Computed values

When VTa3C4 [#11] is calculated with LAK, the DOS near E_F (about ±0.4 eV) is 0.353 states/eV per atom.
When In2GaAlS5O [Cm] (-3.6% uniaxial strain along [010]) is calculated with HSE06@PBE, the theoretical E_g (direct) is 1.240 eV.
We ran LDA on CuPbAl2S5 [P3m1] and found that its DOS near E_F (about ±0.2 eV) is 0.471 states/eV per atom.
We ran PET-OMAD-S (machine-learned potential) on Al3B5C [#38] (ε_biax = -3% in the (001) plane) and found that its E(ε) − E(0) is 21.68 meV atom⁻¹ and its average in-plane stress (σ_xx + σ_yy)/2 (tensile > 0) is -14.78 GPa.
When BST50 [#38] (ε_biax = +2% in the (001) plane) is calculated with PBEsol, the first-shell Sr bond distance (max.) is 2.878 Å and the strain component in the direction normal to (001) is -1.049 %.
When Ga5CuS8 [#111] is calculated with PBEsol, the average volume per atom is 20.4 Å^3/atom.
When MnCuAs [#25] (ε_biax = +0.5% in the (001) plane) is calculated with PBEsol, the DOS near E_F (about ±0.2 eV) is 0.623 states/eV per atom, the spin polarization around the Fermi energy is 11.81 %, the largest on-site spin moment is 3.254 Bohr magnetons, the E(ε) − E(0) is 0.292 meV atom⁻¹ and the average in-plane stress (σ_xx + σ_yy)/2 (tensile > 0) is 0.922 GPa. Measurements on MnCuAs (Pnma) find an ordered moment of 4.3 μB (for Mn, give or take 0.2, at 6 K, by neutron diffraction, on a single crystal of Cu₀.₉₈Mn₀.₉₆As).
When SiGe [#8] ([100] axis strained uniaxially by +3%) is calculated with PBEsol, the average volume per atom is 22.2 Å^3/atom.
We ran LAK on spinel CaY2S4 and found that its effective mass of electrons is 0.55 m_e.
When VMnO4 [#14] (+2.4% biaxial strain parallel to (010), zero out-of-plane strain) is calculated with PBE, the theoretical bandgap energy is 0.00 eV.
We ran r2SCAN on Pd3Li3Al2 [Pmm2] and found that its DOS near E_F (about ±0.2 eV) is 0.377 states/eV per atom.
When AlGaP2 [#115] ([001] axis strained uniaxially by +0.75%) is calculated with GFN1-xTB (tight binding), the average volume per atom is 22.0 Å^3/atom.
When half-Heusler PdMnSb [#216] is calculated with SevenNet-l3i5 (machine-learned potential) (remark: without LO-TO splitting), the maximum zone-center phonon frequency (no LO-TO splitting) is 143 cm⁻¹.
We ran PBE on ReWTe4 [P-6m2] (remark: doubtful: it includes the strain energy of another functional's geometry) and found that its ΔH_f is 0.07 eV per atom.
We ran rev-vdW-DF2 on Ge4S2SeTe [Pm] (+2% biaxial strain in the (001) plane) (remark: doubtful) and found that its unit cell dimension a is 4.568 Å.
We ran PBEsol on Ti4Zr3N7 [#12] and found that its average volume per atom is 10.4 Å^3/atom.
We ran PBE on scheelite-type NaO4I [#88] and found that its unit cell dimension a is 5.433 Å, its c-axis length is 12.21 Å, its crystal density is 3.943 g cm⁻³, its mean nearest-neighbour distance is 1.932 Å, its smallest first-neighbour distance of sodium is 2.582 Å and its first-shell Na bond distance (max.) is 2.649 Å. In the lab, it shows a = 5.32, c = 11.93 Å (scheelite type) and a density of 4174 kg/m³ (tetragonal, 298 K).
When B4N3P [#156] is calculated with r2SCAN, the ΔH_f is -0.65 eV per atom.
When NiPt2Fe [#123] (under 1.5 GPa) is calculated with PBE, the average volume per atom is 13.7 Å^3/atom.
When β-lithium aluminide [#227] (under 2.5 GPa) is calculated with rSCAN, the average volume per atom is 15.3 Å^3/atom.
We ran LDA on ReMo2ZrS8 [#156] (remark: doubtful) and found that its DOS near E_F (about ±0.4 eV) is 0.289 states/eV per atom.
We ran GFN1-xTB (tight binding) on NiCo3Si8 [#65] (ε_biax = +0.8% in the (001) plane) and found that its E(ε) − E(0) is 1.141 meV atom⁻¹ and its average in-plane stress (σ_xx + σ_yy)/2 (tensile > 0) is 1.436 GPa.
We ran PBEsol on Bi3Au [#123] (under 4 GPa) and found that its unit cell dimension a is 3.083 Å, its c-axis length is 11.92 Å, its crystal density is 12.07 g cm⁻³, its mean nearest-neighbour distance is 2.821 Å, its smallest first-neighbour distance of bismuth is 2.734 Å and its first-shell Bi bond distance (max.) is 3.228 Å.
We ran PBEsol on titanium dioxide-B (-3% strain along [010], no Poisson relaxation) and found that its theoretical E_g (direct) is 3.148 eV. When unstrained TiO2 (anatase, I41/amd) is measured, the smallest direct gap is 3.5 eV.
We ran PBE+D3(BJ) on 1T-GeS2 [P-3m1] and found that its crystal density is 3.923 g cm⁻³, its mean nearest-neighbour distance is 2.414 Å, its unit cell dimension a is 3.413 Å, its c-axis length is 5.739 Å and its shortest Ge nearest-neighbor distance is 2.414 Å. In the lab, GeS2 (orthorhombic, Fdd2) shows a density of 2.94 g/cm³ (287 K).
When CoFeB2 [#26] (ε_biax = -3.6% in the (001) plane) is calculated with WC, the DOS near E_F (about ±0.2 eV) is 0.538 states/eV per atom, the spin polarization around the Fermi energy is -54.98 % and the largest on-site spin moment is 1.045 Bohr magnetons.
When Ta2TiVC4 [P2/m] is calculated with PBEsol, the ΔH_f is -0.69 eV per atom.
We ran PBE on ZrHfO4 [P2/c] and found that its frequency of the lowest Γ-point optical mode (negative values denote imaginary frequencies) is 111.0 cm⁻¹.
We ran MACE-MPA-0 (machine-learned potential) on AgMo [#166] and found that its bulk elastic modulus is 149 GPa.
When SnNb2O6 [#164] (under 2 GPa) is calculated with PET-MAD-S 1.6 (machine-learned potential), the average volume per atom is 11.3 Å^3/atom. In experiments on SnNb2O6 (C2/c) at ambient pressure, the volume is 12.87 Å³/atom (diffraction).
We ran rSCAN on MnPt2Al [Fm-3m] and found that its net spin moment is 1.12 μB/atom.
When VN [P63mc] (on the lattice of AlN) is calculated with WC, the theoretical bandgap energy is 0.00 eV. Experiment gives unstrained VN (NaCl type, Fm-3m) a band gap of 0 eV (a metal, no gap).